First-principles data

monoclinic gallium aluminum nitride (Ga3AlN4) (Pm, no. 6), -3% (001) biaxial strain; GLLB-SC; calculated band-gap energy 4.2 eV; vs lab value: Ga3AlN4 (alloy, P63mc): band gap 3.95 eV (film, 106 nm, 300 K, spectroscopic ellipsometry)
cubic intermetallic BaGd (Pm-3m, no. 221), +2% (001) biaxial strain; DFT (LDA); ⟨v_F⟩ 1.398 10⁵ m/s; maximum local spin moment 6.856 Bohr magnetons; energy relative to the unstrained structure 0.650 meV/atom; direction-averaged in-plane stress σ_ip (positive for tension) 0.118 GPa
trigonal indium aluminum antimonide (In2AlSb3) (P-3m1, no. 164); DFT (r2SCAN); ρ 6.463 g/cm^3; ⟨d_NN⟩ 2.945 Å; lattice constant a 4.240 Å; lattice constant c 10.27 Å; average nearest-neighbor distance at the 6-coordinate Al site 2.873 Å
trigonal Ge11C (P3m1, no. 156), (0001) biaxial strain, ε_∥ = +1.6%, ε_⊥ = 0; DFT (PBEsol); electronic density of states near the Fermi level (within about 0.4 eV) 0.100 states/eV per atom; energy relative to the unstrained structure 5.808 meV/atom; direction-averaged in-plane stress σ_ip (positive for tension) 2.748 GPa
hexagonal indium manganese oxide (InMnO3) (P63/mmc, no. 194), -2.4% (0001) biaxial strain; TPSS (remark: not the ground state); calculated band-gap energy 0.0 eV
rhombohedral calcium bismuth oxide (CaBi2O4) (R3m, no. 160); PBE0@PBE; calculated band-gap energy 3.1 eV
orthorhombic yttrium indium nitride (YIn3N4) (Cmmm, no. 65); PET-MAD-S 1.6 (machine-learned potential); formation energy per atom -0.5 eV/atom
hexagonal WN (tungsten mononitride) (P63mc, no. 186), -3.6% (0001) biaxial strain; DFT (PBEsol); strain perpendicular to the (0001) plane 2.502 %
hexagonal K3As (potassium arsenide) (P63/mmc, no. 194), in the unit cell of K3P; PET-OMAD-S+D3(BJ) (machine-learned potential); B_0 20 GPa
orthorhombic InOF (indium oxyfluoride) (Fddd, no. 70), (010) biaxial strain, ε_∥ = +1.5%, ε_⊥ = 0; DFT (PBE) (remark: doubtful); energy relative to the unstrained structure 3.125 meV/atom
tetragonal pentatantalum trisilicide, +1% (001) biaxial strain; DFT (PBE); calculated band-gap energy 0.0 eV; vs lab value: unstrained Ta5Si3 (I4/mcm): band gap 0 eV (metallic, no gap)
B2 AlPt, +1.5% (001) biaxial strain; DFT (PBE) (remark: without LO-TO splitting); maximum zone-center phonon frequency (no LO-TO splitting) 211 1/cm
trigonal thorium zirconium oxide (ThZr2O6) (P-31m, no. 162); DFT (r2SCAN); mean electronic dielectric constant ε_∞ 4.338; mean long-wavelength refractive index 2.083; signed birefringence (n_ε − n_ω) -0.130
tetragonal lanthanum niobium vanadium oxide (La2NbVO8) (I-4, no. 82); SevenNet-0 (machine-learned potential); lowest zone-center optical phonon frequency (negative if imaginary) 93.49 1/cm
monoclinic MgBaF2Cl2 (Cm, no. 8); DFT (r2SCAN); lattice constant a 18.40 Å; b 4.039 Å; lattice constant c 6.941 Å; ρ 3.538 g/cm^3; ⟨d_NN⟩ 2.257 Å; β angle of the conventional unit cell 100.0 deg
Rb2Au2Ti2PN3 (Fmm2); DFT (PBEsol); lattice constant a 6.513 Å; b 8.788 Å; lattice constant c 16.48 Å; ρ 5.167 g/cm^3; ⟨d_NN⟩ 2.145 Å
tetragonal hafnium zirconium tantalum nitride (HfZr2TaN4) (P4mm, no. 99), in the unit cell of HfZr2VN4; DFT (PBE); electronic density of states near the Fermi level (within about 0.2 eV) 0.335 states/eV per atom
tetragonal IrRuGeSi (P4mm, no. 99); SevenNet-l3i5 (machine-learned potential) (remark: without LO-TO splitting); maximum zone-center phonon frequency (no LO-TO splitting) 330 1/cm
rhombohedral titanium zirconium oxide (TiZrO4) (R-3m, no. 166), external pressure of 6 GPa; DFT (PBEsol); atomic volume 10 Å³ per atom
rutile tin dioxide, +1% (001) biaxial strain; SCAN; calculated band-gap energy 1.2 eV; vs lab value: SnO2 (P42/mnm): band gap 3.6 eV (n-type)
tetragonal lutetium scandium titanium oxide (Lu2ScTiO6) (I4/m, no. 87); DFT (PBE); density of states at the Fermi level 0.463 states/eV per atom; spin polarization ratio near the Fermi energy 81.91 %; maximum local spin moment 0.427 Bohr magnetons
orthorhombic intermetallic LiZrNbAg (Pmm2, no. 25), +1% (100) biaxial strain; DFT (PBE); atomic volume 19 Å³ per atom
rhombohedral barium scandium zirconium oxide (BaSc2ZrO6) (R32, no. 155); DFT (PBE); ρ 5.048 g/cm^3; ⟨d_NN⟩ 2.075 Å; lattice constant a 5.744 Å; lattice constant c 14.31 Å; average nearest-neighbor distance at the 3-coordinate Zr site 2.009 Å
tetragonal titanium nickel silicide (TiNiSi2) (P4/mmm, no. 123), +0.75% (010) biaxial strain; DFT (PBEsol); lattice constant c 3.521 Å; ρ 5.409 g/cm^3; ⟨d_NN⟩ 2.563 Å; shortest center-to-vertex distance in the Ni coordination polyhedron 2.563 Å; distance from Ni to its farthest first-shell neighbor 2.664 Å